Relaxed structures from a DFT study of Cd on C's site in C (Fd-3m)

They can include metastable forms and reference structures, such as a clean host or a free molecule. Learned potentials proposed many of the starting structures, and made any amorphous part.

A periodic cell (C127Cd, charge +1, net moment 3 μB), relaxed in HSE06 with forces of up to 0.15 eV/Å left:
128
Lattice="7.1195 -7.1195 0 7.1195 0 7.1195 0 -7.1195 7.1195" pbc="T T T"
C 4.866 -3.974 1.334
C 3.144 -2.254 1.336
C 6.462 -5.571 1.546
C 1.552 -0.661 1.549
C 3.995 -4.893 2.225
C 2.227 -3.126 2.228
C 7.58 -8.495 2.264
C 5.744 -6.66 2.263
C 6.678 -7.563 3.124
C 4.867 -5.784 3.143
C 8.453 -5.788 3.125
C 3.116 -4.007 3.11
C 6.672 -3.976 3.142
C 1.336 -2.255 3.142
C 4.897 -2.224 3.112
C 3.144 -0.449 3.142
C 7.566 -10.234 4.002
C 5.783 -8.456 4.006
C 9.347 -8.46 4.014
C 4.003 -6.675 4.003
C 7.564 -6.676 4.011
C 2.227 -4.89 3.991
C 5.781 -4.892 4.014
C 4.003 -3.115 4.002
C 6.677 -9.344 4.893
C 4.896 -7.564 4.894
C 8.457 -7.566 4.898
C 3.144 -5.782 4.863
C 6.675 -5.785 4.898
C 10.234 -5.785 4.893
C 1.336 -3.975 4.863
C 4.896 -4.006 4.893
C 8.455 -4.007 4.894
C 6.672 -2.254 4.863
C 3.116 -2.223 4.895
C 4.866 -0.446 4.861
C 7.58 -11.974 5.741
C 2.264 -6.66 5.742
C 5.783 -10.231 5.782
C 9.347 -10.223 5.777
C 4.006 -8.454 5.782
C 7.563 -8.454 5.784
C 11.114 -8.457 5.78
C 5.785 -6.676 5.784
C 9.342 -6.674 5.784
C 4.015 -4.891 5.779
C 7.564 -4.897 5.784
C 5.781 -3.127 5.779
C 1.551 -5.569 6.456
C 6.462 -0.659 6.458
C 6.678 -11.113 6.674
C 4.896 -9.343 6.673
C 8.457 -9.34 6.671
C 3.126 -7.561 6.676
C 6.677 -7.564 6.673
C 10.23 -7.565 6.672
C 4.901 -5.784 6.671
C 8.455 -5.786 6.673
C 12.005 -5.788 6.675
C 3.144 -3.976 6.669
C 6.675 -4.01 6.672
C 10.234 -4.006 6.673
C 4.866 -2.256 6.671
C 8.453 -2.237 6.675
C 9.383 -11.975 7.548
C 12.864 -8.495 7.548
Cd 7.568 -13.794 7.562
C 5.744 -11.974 7.576
C 4.003 -10.234 7.562
C 7.563 -10.226 7.561
C 11.123 -10.235 7.563
C 2.264 -8.494 7.576
C 5.785 -8.453 7.561
C 9.342 -8.453 7.563
C 4.013 -6.675 7.562
C 7.564 -6.675 7.562
C 11.117 -6.675 7.562
C 5.785 -4.897 7.563
C 9.342 -4.896 7.562
C 7.563 -3.123 7.563
C 8.453 -11.112 8.449
C 12.005 -7.562 8.449
C 3.127 -5.789 8.449
C 6.675 -9.339 8.452
C 10.234 -9.344 8.451
C 4.901 -7.566 8.453
C 8.455 -7.564 8.451
C 6.677 -5.785 8.452
C 10.23 -5.785 8.452
C 4.896 -4.006 8.452
C 8.457 -4.01 8.453
C 6.678 -2.236 8.45
C 11.125 -12.015 9.342
C 5.781 -10.223 9.345
C 9.344 -10.232 9.342
C 12.903 -10.238 9.343
C 4.015 -8.458 9.346
C 7.564 -8.453 9.34
C 11.121 -8.454 9.341
C 5.785 -6.674 9.34
C 9.342 -6.675 9.34
C 7.563 -4.896 9.341
C 9.383 -13.809 9.382
C 7.552 -11.975 9.382
C 10.236 -11.125 10.232
C 8.455 -9.343 10.23
C 12.016 -9.343 10.23
C 6.675 -7.565 10.227
C 10.234 -7.564 10.231
C 4.896 -5.786 10.231
C 8.457 -5.784 10.227
C 6.677 -4.005 10.231
C 11.122 -13.794 11.122
C 9.344 -12.014 11.125
C 12.903 -12.014 11.119
C 7.567 -10.235 11.122
C 11.125 -10.234 11.122
C 5.781 -8.458 11.11
C 9.345 -8.455 11.119
C 7.564 -6.674 11.114
C 12.016 -11.126 12.013
C 10.235 -9.344 12.012
C 8.453 -7.562 11.999
C 6.678 -5.787 12
C 12.863 -13.809 12.861
C 11.121 -12.015 12.902
C 9.344 -10.237 12.902
C 7.552 -8.494 12.862

A periodic cell (C127Cd, charge +1, net moment 1 μB), relaxed in HSE06 with forces of up to 0.11 eV/Å left:
128
Lattice="7.1195 -7.1195 0 7.1195 0 7.1195 0 -7.1195 7.1195" pbc="T T T"
C 4.87 -3.978 1.334
C 3.145 -2.257 1.34
C 6.471 -5.578 1.539
C 1.559 -0.688 1.58
C 3.997 -4.893 2.224
C 2.227 -3.13 2.228
C 7.577 -8.503 2.272
C 5.75 -6.662 2.26
C 6.678 -7.564 3.128
C 4.869 -5.785 3.14
C 8.452 -5.788 3.128
C 3.117 -4.008 3.112
C 6.673 -3.976 3.142
C 1.338 -2.262 3.15
C 4.898 -2.224 3.112
C 3.146 -0.451 3.146
C 7.563 -10.235 4.003
C 5.781 -8.455 4.007
C 9.347 -8.46 4.019
C 4.005 -6.675 4.001
C 7.563 -6.675 4.013
C 2.226 -4.89 3.989
C 5.781 -4.892 4.013
C 4.005 -3.115 4.003
C 6.675 -9.343 4.893
C 4.895 -7.564 4.895
C 8.455 -7.565 4.9
C 3.143 -5.783 4.861
C 6.675 -5.784 4.899
C 10.235 -5.786 4.895
C 1.334 -3.972 4.859
C 4.897 -4.007 4.895
C 8.457 -4.007 4.894
C 6.673 -2.254 4.862
C 3.117 -2.224 4.896
C 4.87 -0.444 4.864
C 7.579 -11.966 5.733
C 2.258 -6.654 5.739
C 5.781 -10.229 5.782
C 9.345 -10.222 5.777
C 4.002 -8.453 5.784
C 7.561 -8.453 5.784
C 11.116 -8.456 5.78
C 5.784 -6.675 5.784
C 9.343 -6.674 5.785
C 4.012 -4.891 5.778
C 7.565 -4.896 5.784
C 5.781 -3.124 5.779
C 1.533 -5.563 6.449
C 6.469 -0.65 6.462
C 6.678 -11.11 6.67
C 4.894 -9.341 6.673
C 8.456 -9.338 6.671
C 3.121 -7.558 6.675
C 6.675 -7.563 6.673
C 10.231 -7.565 6.672
C 4.898 -5.784 6.671
C 8.455 -5.786 6.673
C 12.007 -5.788 6.674
C 3.142 -3.975 6.67
C 6.674 -4.011 6.671
C 10.235 -4.007 6.674
C 4.869 -2.252 6.672
C 8.451 -2.239 6.675
C 9.377 -11.973 7.542
C 12.869 -8.49 7.549
Cd 7.6 -13.812 7.574
C 5.752 -11.978 7.573
C 4.005 -10.236 7.561
C 7.562 -10.225 7.56
C 11.124 -10.233 7.563
C 2.258 -8.495 7.577
C 5.784 -8.453 7.561
C 9.342 -8.452 7.562
C 4.009 -6.674 7.561
C 7.563 -6.674 7.562
C 11.118 -6.674 7.561
C 5.784 -4.896 7.562
C 9.342 -4.897 7.561
C 7.563 -3.124 7.562
C 8.453 -11.109 8.447
C 12.006 -7.561 8.448
C 3.121 -5.789 8.446
C 6.675 -9.339 8.452
C 10.235 -9.341 8.451
C 4.899 -7.565 8.452
C 8.455 -7.563 8.451
C 6.675 -5.786 8.451
C 10.232 -5.784 8.452
C 4.895 -4.008 8.452
C 8.455 -4.012 8.453
C 6.678 -2.239 8.451
C 11.121 -12.016 9.34
C 5.781 -10.224 9.344
C 9.345 -10.231 9.341
C 12.901 -10.238 9.342
C 4.016 -8.459 9.347
C 7.564 -8.453 9.339
C 11.123 -8.454 9.341
C 5.784 -6.674 9.34
C 9.342 -6.674 9.339
C 7.561 -4.896 9.34
C 9.38 -13.81 9.386
C 7.553 -11.975 9.381
C 10.234 -11.125 10.231
C 8.457 -9.342 10.229
C 12.015 -9.344 10.232
C 6.675 -7.565 10.225
C 10.235 -7.563 10.228
C 4.894 -5.785 10.229
C 8.456 -5.783 10.225
C 6.675 -4.005 10.23
C 11.124 -13.793 11.123
C 9.345 -12.015 11.125
C 12.9 -12.013 11.116
C 7.569 -10.234 11.121
C 11.123 -10.234 11.122
C 5.781 -8.456 11.111
C 9.345 -8.454 11.117
C 7.562 -6.673 11.111
C 12.016 -11.124 12.012
C 10.234 -9.343 12.012
C 8.453 -7.56 11.995
C 6.678 -5.783 11.995
C 12.869 -13.806 12.862
C 11.122 -12.014 12.901
C 9.345 -10.238 12.903
C 7.552 -8.493 12.86

A periodic cell (C127Cd, charge +2, net moment 2 μB), relaxed in DD-RSH-CAM with forces of up to 0.13 eV/Å left:
128
Lattice="7.1195 -7.1195 0 7.1195 0 7.1195 0 -7.1195 7.1195" pbc="T T T"
C 4.861 -3.975 1.341
C 3.147 -2.256 1.341
C 6.446 -5.579 1.539
C 1.566 -0.68 1.569
C 3.991 -4.893 2.226
C 2.227 -3.127 2.228
C 7.58 -8.498 2.267
C 5.748 -6.665 2.257
C 6.68 -7.563 3.127
C 4.862 -5.778 3.143
C 8.455 -5.794 3.127
C 3.113 -4.006 3.111
C 6.653 -3.982 3.136
C 1.338 -2.257 3.145
C 4.894 -2.225 3.112
C 3.147 -0.452 3.145
C 7.565 -10.235 4.002
C 5.782 -8.457 4.005
C 9.347 -8.46 4.016
C 4.005 -6.678 4
C 7.563 -6.677 4.013
C 2.228 -4.89 3.99
C 5.778 -4.894 4.014
C 4.003 -3.115 4.002
C 6.677 -9.344 4.893
C 4.897 -7.564 4.893
C 8.456 -7.567 4.899
C 3.147 -5.778 4.86
C 6.675 -5.785 4.898
C 10.232 -5.786 4.894
C 1.338 -3.973 4.86
C 4.894 -4.005 4.893
C 8.454 -4.007 4.894
C 3.113 -2.224 4.894
C 6.653 -2.248 4.868
C 4.862 -0.452 4.862
C 7.58 -11.971 5.738
C 2.27 -6.661 5.74
C 5.783 -10.232 5.781
C 9.346 -10.222 5.777
C 4.008 -8.455 5.781
C 7.562 -8.454 5.784
C 11.111 -8.457 5.779
C 5.786 -6.676 5.784
C 9.34 -6.674 5.784
C 4.017 -4.891 5.778
C 7.563 -4.896 5.784
C 5.779 -3.126 5.782
C 1.566 -5.551 6.436
C 6.445 -0.651 6.466
C 6.681 -11.112 6.673
C 4.897 -9.344 6.673
C 8.456 -9.339 6.671
C 3.132 -7.561 6.676
C 6.676 -7.564 6.673
C 10.226 -7.566 6.672
C 4.903 -5.784 6.671
C 8.453 -5.786 6.673
C 11.996 -5.789 6.676
C 3.147 -3.974 6.664
C 6.675 -4.01 6.673
C 10.232 -4.006 6.673
C 4.861 -2.255 6.664
C 8.454 -2.238 6.681
C 9.388 -11.974 7.55
Cd 7.605 -13.794 7.562
C 5.748 -11.981 7.57
C 4.004 -10.237 7.559
C 7.563 -10.225 7.56
C 11.124 -10.232 7.566
C 2.269 -8.495 7.575
C 5.786 -8.454 7.56
C 9.34 -8.453 7.563
C 12.868 -8.488 7.554
C 4.017 -6.675 7.562
C 7.562 -6.675 7.562
C 11.11 -6.675 7.562
C 5.785 -4.896 7.564
C 9.34 -4.896 7.561
C 7.563 -3.124 7.564
C 8.454 -11.111 8.443
C 11.995 -7.561 8.448
C 3.132 -5.789 8.448
C 6.675 -9.339 8.452
C 10.232 -9.344 8.451
C 4.903 -7.566 8.453
C 8.453 -7.564 8.451
C 6.676 -5.785 8.452
C 10.225 -5.784 8.453
C 4.897 -4.005 8.452
C 8.456 -4.011 8.454
C 6.681 -2.238 8.451
C 11.127 -12.014 9.343
C 5.779 -10.223 9.343
C 9.344 -10.233 9.343
C 12.903 -10.237 9.344
C 4.017 -8.458 9.346
C 7.563 -8.453 9.34
C 11.118 -8.455 9.343
C 5.785 -6.673 9.341
C 9.34 -6.676 9.34
C 7.562 -4.896 9.341
C 9.389 -13.808 9.385
C 7.566 -11.998 9.359
C 10.235 -11.125 10.231
C 8.454 -9.343 10.23
C 12.015 -9.344 10.23
C 6.675 -7.564 10.226
C 10.232 -7.563 10.23
C 4.897 -5.786 10.232
C 8.456 -5.783 10.225
C 6.678 -4.005 10.231
C 11.124 -13.792 11.124
C 9.344 -12.014 11.124
C 12.902 -12.012 11.119
C 7.572 -10.235 11.122
C 11.124 -10.234 11.122
C 5.778 -8.455 11.11
C 9.344 -8.456 11.12
C 7.563 -6.673 11.112
C 12.014 -11.125 12.013
C 10.235 -9.344 12.013
C 8.455 -7.556 11.997
C 6.68 -5.786 11.998
C 12.867 -13.804 12.867
C 11.118 -12.014 12.901
C 9.343 -10.236 12.901
C 7.566 -8.471 12.885

A periodic cell (C127Cd, charge +1, net moment 3 μB), relaxed in DD-RSH-CAM:
128
Lattice="7.1195 -7.1195 0 7.1195 0 7.1195 0 -7.1195 7.1195" pbc="T T T"
C 4.866 -3.974 1.334
C 3.144 -2.254 1.336
C 6.459 -5.568 1.549
C 1.555 -0.665 1.553
C 3.995 -4.893 2.225
C 2.227 -3.127 2.228
C 7.58 -8.496 2.264
C 5.744 -6.66 2.263
C 6.679 -7.563 3.124
C 4.867 -5.785 3.143
C 8.452 -5.789 3.125
C 3.116 -4.007 3.11
C 6.673 -3.976 3.142
C 1.336 -2.255 3.142
C 4.897 -2.224 3.112
C 3.144 -0.448 3.142
C 7.567 -10.234 4.002
C 5.783 -8.456 4.006
C 9.347 -8.46 4.014
C 4.003 -6.675 4.003
C 7.563 -6.676 4.011
C 2.227 -4.89 3.991
C 5.78 -4.892 4.014
C 4.003 -3.115 4.002
C 6.677 -9.344 4.893
C 4.896 -7.564 4.894
C 8.457 -7.566 4.898
C 3.144 -5.782 4.863
C 6.675 -5.785 4.898
C 10.235 -5.786 4.893
C 1.336 -3.975 4.863
C 4.897 -4.006 4.893
C 8.455 -4.007 4.894
C 6.673 -2.254 4.863
C 3.117 -2.223 4.895
C 4.866 -0.446 4.861
C 7.58 -11.973 5.741
C 2.263 -6.66 5.742
C 5.783 -10.231 5.782
C 9.347 -10.223 5.777
C 4.006 -8.454 5.783
C 7.563 -8.454 5.784
C 11.114 -8.457 5.78
C 5.785 -6.676 5.784
C 9.342 -6.674 5.784
C 4.015 -4.891 5.778
C 7.564 -4.897 5.785
C 5.781 -3.127 5.779
C 1.555 -5.565 6.453
C 6.459 -0.662 6.455
C 6.679 -11.113 6.674
C 4.896 -9.343 6.673
C 8.457 -9.339 6.671
C 3.127 -7.561 6.676
C 6.677 -7.564 6.673
C 10.23 -7.565 6.672
C 4.901 -5.784 6.671
C 8.455 -5.786 6.673
C 12.005 -5.788 6.675
C 3.144 -3.976 6.669
C 6.675 -4.01 6.672
C 10.234 -4.006 6.673
C 4.866 -2.256 6.671
C 8.452 -2.237 6.676
C 9.383 -11.975 7.548
C 12.864 -8.495 7.548
Cd 7.568 -13.794 7.562
C 5.744 -11.974 7.576
C 4.003 -10.234 7.562
C 7.563 -10.226 7.561
C 11.122 -10.235 7.562
C 2.264 -8.494 7.577
C 5.785 -8.453 7.561
C 9.342 -8.453 7.563
C 4.013 -6.675 7.562
C 7.564 -6.675 7.562
C 11.116 -6.675 7.562
C 5.785 -4.897 7.563
C 9.342 -4.896 7.561
C 7.563 -3.123 7.563
C 8.452 -11.112 8.449
C 12.005 -7.561 8.449
C 3.127 -5.789 8.448
C 6.679 -2.236 8.45
C 6.675 -9.339 8.452
C 10.234 -9.344 8.451
C 4.901 -7.566 8.453
C 8.455 -7.564 8.451
C 6.677 -5.785 8.452
C 10.23 -5.785 8.452
C 4.896 -4.006 8.451
C 8.457 -4.01 8.453
C 11.125 -12.015 9.342
C 5.781 -10.223 9.345
C 9.344 -10.232 9.342
C 12.903 -10.238 9.343
C 4.015 -8.458 9.346
C 7.564 -8.453 9.34
C 11.121 -8.454 9.341
C 5.785 -6.674 9.34
C 9.342 -6.675 9.34
C 7.563 -4.896 9.341
C 9.383 -13.809 9.382
C 7.552 -11.975 9.382
C 10.236 -11.125 10.232
C 8.455 -9.343 10.23
C 12.016 -9.343 10.23
C 6.675 -7.565 10.226
C 10.234 -7.564 10.231
C 4.896 -5.786 10.231
C 8.457 -5.784 10.227
C 6.677 -4.005 10.232
C 11.122 -13.795 11.122
C 9.344 -12.014 11.124
C 12.903 -12.014 11.119
C 7.566 -10.235 11.122
C 11.124 -10.234 11.122
C 5.78 -8.458 11.11
C 9.344 -8.455 11.119
C 7.563 -6.674 11.113
C 12.016 -11.126 12.013
C 10.235 -9.344 12.012
C 8.453 -7.561 11.999
C 6.678 -5.787 12
C 12.863 -13.809 12.861
C 11.121 -12.015 12.903
C 9.344 -10.237 12.902
C 7.551 -8.494 12.862

A periodic cell (C127Cd, net moment 2 μB), relaxed in DD-RSH-CAM:
128
Lattice="7.1195 -7.1195 0 7.1195 0 7.1195 0 -7.1195 7.1195" pbc="T T T"
C 4.871 -3.978 1.33
C 3.144 -2.255 1.331
C 6.462 -5.579 1.542
C 1.522 -0.669 1.561
C 3.997 -4.893 2.225
C 2.227 -3.127 2.228
C 7.59 -8.509 2.279
C 5.75 -6.662 2.261
C 6.681 -7.569 3.126
C 4.87 -5.789 3.141
C 8.455 -5.793 3.124
C 3.116 -4.008 3.11
C 6.676 -3.979 3.14
C 1.33 -2.261 3.149
C 4.898 -2.223 3.111
C 3.145 -0.443 3.144
C 7.568 -10.235 4.002
C 5.783 -8.455 4.007
C 9.347 -8.46 4.015
C 4.006 -6.673 4
C 7.563 -6.677 4.011
C 2.227 -4.89 3.989
C 5.782 -4.893 4.013
C 4.005 -3.115 4.002
C 6.677 -9.344 4.894
C 4.895 -7.564 4.895
C 8.456 -7.566 4.899
C 3.145 -5.787 4.861
C 6.676 -5.786 4.898
C 10.235 -5.786 4.894
C 1.33 -3.969 4.855
C 4.898 -4.007 4.894
C 8.456 -4.007 4.895
C 6.676 -2.252 4.865
C 3.116 -2.223 4.895
C 4.87 -0.442 4.864
C 7.59 -11.96 5.726
C 2.26 -6.643 5.736
C 5.783 -10.23 5.782
C 9.346 -10.222 5.777
C 4.001 -8.452 5.785
C 7.563 -8.453 5.785
C 11.116 -8.456 5.78
C 5.783 -6.675 5.785
C 9.343 -6.675 5.785
C 4.013 -4.891 5.778
C 7.564 -4.897 5.785
C 5.782 -3.125 5.78
C 1.522 -5.561 6.444
C 6.461 -0.651 6.463
C 6.682 -11.113 6.668
C 4.895 -9.342 6.673
C 8.456 -9.339 6.671
C 3.117 -7.558 6.678
C 6.675 -7.564 6.673
C 10.232 -7.565 6.673
C 4.897 -5.785 6.672
C 8.456 -5.786 6.673
C 12.008 -5.788 6.675
C 3.144 -3.975 6.673
C 6.675 -4.01 6.673
C 10.236 -4.007 6.673
C 4.87 -2.252 6.675
C 8.454 -2.235 6.68
C 9.378 -11.971 7.53
C 12.871 -8.49 7.549
Cd 7.6 -13.794 7.562
C 5.751 -11.979 7.575
C 4.006 -10.237 7.564
C 7.563 -10.227 7.56
C 11.125 -10.232 7.561
C 2.259 -8.498 7.594
C 5.784 -8.452 7.562
C 9.343 -8.453 7.562
C 4.005 -6.675 7.562
C 7.563 -6.675 7.562
C 11.119 -6.675 7.562
C 5.784 -4.897 7.562
C 9.343 -4.897 7.562
C 7.563 -3.122 7.564
C 8.455 -11.115 8.444
C 12.008 -7.562 8.45
C 3.117 -5.791 8.446
C 6.676 -9.34 8.451
C 10.235 -9.343 8.451
C 4.898 -7.565 8.452
C 8.456 -7.564 8.451
C 6.675 -5.785 8.451
C 10.232 -5.785 8.452
C 4.895 -4.007 8.452
C 8.456 -4.011 8.453
C 6.682 -2.237 8.456
C 11.12 -12.017 9.339
C 5.782 -10.224 9.344
C 9.343 -10.233 9.34
C 12.903 -10.239 9.342
C 4.013 -8.458 9.346
C 7.564 -8.453 9.339
C 11.122 -8.454 9.342
C 5.783 -6.675 9.339
C 9.343 -6.675 9.34
C 7.563 -4.897 9.34
C 9.38 -13.827 9.388
C 7.552 -11.981 9.377
C 10.233 -11.126 10.231
C 8.456 -9.343 10.23
C 12.016 -9.345 10.232
C 6.676 -7.564 10.226
C 10.236 -7.564 10.23
C 4.895 -5.785 10.229
C 8.456 -5.784 10.226
C 6.677 -4.006 10.231
C 11.125 -13.796 11.124
C 9.343 -12.016 11.124
C 12.902 -12.014 11.117
C 7.567 -10.235 11.122
C 11.122 -10.235 11.122
C 5.782 -8.456 11.111
C 9.343 -8.453 11.119
C 7.563 -6.673 11.113
C 12.016 -11.124 12.012
C 10.233 -9.343 12.013
C 8.455 -7.557 12
C 6.681 -5.781 11.998
C 12.87 -13.808 12.863
C 11.122 -12.015 12.902
C 9.343 -10.236 12.904
C 7.552 -8.489 12.866

A periodic cell (C127Cd, charge -1, net moment 1 μB), relaxed in DD-RSH-CAM:
128
Lattice="7.1195 -7.1195 0 7.1195 0 7.1195 0 -7.1195 7.1195" pbc="T T T"
C 4.864 -3.977 1.323
C 3.147 -2.254 1.325
C 6.445 -5.595 1.525
C 1.542 -0.654 1.548
C 3.992 -4.892 2.224
C 2.226 -3.123 2.226
C 7.599 -8.496 2.267
C 5.736 -6.655 2.261
C 6.679 -7.564 3.117
C 4.863 -5.793 3.14
C 8.455 -5.794 3.115
C 3.112 -4.006 3.109
C 6.676 -3.984 3.133
C 1.326 -2.255 3.143
C 4.898 -2.223 3.11
C 3.148 -0.436 3.143
C 7.571 -10.233 4.002
C 5.785 -8.453 4.003
C 9.346 -8.457 4.012
C 4.004 -6.671 3.999
C 7.563 -6.675 4.005
C 2.227 -4.89 3.991
C 5.779 -4.894 4.01
C 4.003 -3.114 4.002
C 6.676 -9.344 4.892
C 4.896 -7.564 4.892
C 8.454 -7.564 4.895
C 3.148 -5.791 4.86
C 6.675 -5.785 4.895
C 10.232 -5.784 4.891
C 1.327 -3.973 4.86
C 4.898 -4.005 4.893
C 8.454 -4.004 4.893
C 3.112 -2.222 4.894
C 6.675 -2.244 4.871
C 4.863 -0.434 4.863
C 7.599 -11.97 5.737
C 2.272 -6.636 5.736
C 5.785 -10.234 5.783
C 9.346 -10.224 5.778
C 4.005 -8.451 5.784
C 7.563 -8.453 5.782
C 11.111 -8.456 5.779
C 5.785 -6.674 5.783
C 9.339 -6.673 5.782
C 4.016 -4.891 5.778
C 7.562 -4.894 5.783
C 5.779 -3.121 5.782
C 1.542 -5.574 6.456
C 6.445 -0.632 6.478
C 6.68 -11.121 6.671
C 4.897 -9.344 6.671
C 8.454 -9.341 6.671
C 3.123 -7.56 6.675
C 6.675 -7.564 6.672
C 10.227 -7.564 6.671
C 4.9 -5.784 6.671
C 8.453 -5.784 6.671
C 11.999 -5.784 6.672
C 3.147 -3.974 6.678
C 6.675 -4.006 6.673
C 10.231 -4.003 6.672
C 4.864 -2.251 6.68
C 8.454 -2.225 6.683
C 9.39 -11.971 7.524
C 12.856 -8.49 7.542
Cd 7.592 -13.793 7.562
C 5.737 -11.977 7.581
C 4.004 -10.236 7.564
C 7.562 -10.232 7.56
C 11.123 -10.231 7.559
C 2.27 -8.495 7.599
C 5.785 -8.453 7.561
C 9.339 -8.453 7.562
C 4.009 -6.673 7.561
C 7.562 -6.673 7.562
C 11.113 -6.674 7.561
C 5.785 -4.894 7.562
C 9.339 -4.894 7.561
C 7.562 -3.115 7.563
C 8.455 -11.123 8.441
C 3.123 -5.787 8.448
C 6.675 -9.342 8.45
C 10.232 -9.345 8.451
C 4.9 -7.564 8.452
C 8.453 -7.564 8.451
C 11.999 -7.563 8.451
C 6.675 -5.783 8.452
C 10.227 -5.784 8.451
C 4.897 -4.003 8.452
C 8.454 -4.006 8.453
C 6.68 -2.227 8.452
C 11.125 -12.015 9.339
C 5.779 -10.226 9.341
C 9.339 -10.236 9.339
C 12.905 -10.233 9.34
C 4.015 -8.457 9.345
C 7.562 -8.453 9.341
C 11.116 -8.454 9.341
C 5.784 -6.673 9.341
C 9.339 -6.674 9.341
C 7.562 -4.894 9.34
C 9.391 -13.83 9.386
C 7.543 -11.992 9.364
C 10.233 -11.126 10.229
C 8.454 -9.343 10.23
C 12.015 -9.343 10.231
C 6.675 -7.562 10.229
C 10.232 -7.563 10.232
C 4.896 -5.783 10.232
C 8.454 -5.782 10.228
C 6.677 -4.003 10.232
C 11.124 -13.796 11.123
C 9.339 -12.016 11.12
C 12.905 -12.014 11.12
C 7.562 -10.233 11.121
C 11.121 -10.233 11.121
C 5.779 -8.453 11.113
C 9.339 -8.451 11.123
C 7.562 -6.671 11.118
C 12.015 -11.124 12.012
C 10.232 -9.341 12.013
C 8.455 -7.553 12.008
C 6.68 -5.783 12.006
C 12.856 -13.812 12.862
C 11.117 -12.013 12.901
C 9.338 -10.231 12.904
C 7.543 -8.474 12.878

A periodic cell (C127Cd, charge -2), relaxed in DD-RSH-CAM:
128
Lattice="7.1195 -7.1195 0 7.1195 0 7.1195 0 -7.1195 7.1195" pbc="T T T"
C 4.867 -3.976 1.321
C 3.144 -2.253 1.321
C 6.469 -5.581 1.538
C 1.543 -0.654 1.543
C 3.995 -4.893 2.225
C 2.226 -3.124 2.225
C 7.598 -8.492 2.26
C 5.745 -6.641 2.261
C 6.68 -7.561 3.115
C 4.867 -5.797 3.141
C 8.452 -5.788 3.116
C 3.112 -4.008 3.11
C 6.687 -3.976 3.141
C 1.324 -2.253 3.141
C 4.898 -2.222 3.109
C 3.144 -0.434 3.141
C 7.572 -10.235 4.002
C 5.788 -8.452 4.002
C 9.345 -8.457 4.011
C 4.004 -6.669 4.002
C 7.564 -6.674 4.005
C 2.226 -4.893 3.994
C 5.78 -4.893 4.011
C 4.003 -3.115 4.002
C 6.677 -9.345 4.892
C 4.896 -7.565 4.892
C 8.455 -7.564 4.895
C 3.144 -5.796 4.864
C 6.675 -5.785 4.895
C 10.236 -5.785 4.893
C 1.325 -3.977 4.864
C 4.898 -4.008 4.895
C 8.457 -4.005 4.892
C 6.687 -2.254 4.863
C 3.112 -2.222 4.895
C 4.867 -0.433 4.864
C 7.598 -11.977 5.744
C 2.263 -6.639 5.742
C 5.788 -10.235 5.785
C 9.345 -10.226 5.779
C 4.005 -8.451 5.786
C 7.564 -8.454 5.783
C 11.114 -8.457 5.78
C 5.785 -6.675 5.783
C 9.343 -6.675 5.783
C 4.012 -4.893 5.78
C 7.564 -4.896 5.783
C 5.78 -3.124 5.78
C 1.543 -5.576 6.462
C 6.469 -0.649 6.467
C 6.679 -11.123 6.676
C 4.896 -9.345 6.672
C 8.455 -9.342 6.673
C 3.119 -7.561 6.676
C 6.676 -7.565 6.672
C 10.232 -7.564 6.672
C 4.898 -5.785 6.672
C 8.456 -5.785 6.672
C 12.013 -5.788 6.676
C 3.144 -3.977 6.684
C 6.675 -4.008 6.672
C 10.236 -4.005 6.673
C 4.867 -2.254 6.684
C 8.453 -2.229 6.675
C 9.383 -11.974 7.526
C 12.864 -8.493 7.528
Cd 7.574 -13.794 7.562
C 5.744 -11.975 7.596
C 4.003 -10.235 7.567
C 7.564 -10.233 7.563
C 11.123 -10.234 7.557
C 2.264 -8.495 7.598
C 5.785 -8.454 7.562
C 9.343 -8.454 7.562
C 4.006 -6.675 7.562
C 7.564 -6.675 7.562
C 11.122 -6.675 7.562
C 5.785 -4.896 7.562
C 9.343 -4.896 7.562
C 7.563 -3.117 7.562
C 8.453 -11.121 8.449
C 12.013 -7.561 8.448
C 3.119 -5.788 8.449
C 6.679 -2.227 8.448
C 6.676 -9.342 8.452
C 10.236 -9.344 8.452
C 4.899 -7.565 8.452
C 8.456 -7.565 8.452
C 6.675 -5.785 8.452
C 10.232 -5.785 8.452
C 4.896 -4.005 8.452
C 8.455 -4.008 8.452
C 11.124 -12.018 9.339
C 5.781 -10.226 9.344
C 9.341 -10.234 9.339
C 12.907 -10.235 9.339
C 4.012 -8.457 9.345
C 7.564 -8.454 9.341
C 11.124 -8.451 9.339
C 5.785 -6.675 9.341
C 9.343 -6.675 9.341
C 7.564 -4.896 9.341
C 9.382 -13.83 9.382
C 7.528 -11.974 9.383
C 10.235 -11.126 10.231
C 8.457 -9.344 10.232
C 12.018 -9.343 10.23
C 6.676 -7.565 10.229
C 10.236 -7.564 10.232
C 4.896 -5.785 10.233
C 8.455 -5.785 10.229
C 6.677 -4.005 10.232
C 11.123 -13.8 11.123
C 9.341 -12.018 11.122
C 12.907 -12.018 11.122
C 7.561 -10.235 11.122
C 11.124 -10.235 11.122
C 5.781 -8.457 11.113
C 9.341 -8.451 11.122
C 7.564 -6.675 11.12
C 12.018 -11.126 12.014
C 10.235 -9.343 12.013
C 8.452 -7.562 12.008
C 6.68 -5.789 12.01
C 12.865 -13.828 12.863
C 11.124 -12.018 12.905
C 9.341 -10.235 12.905
C 7.528 -8.496 12.86
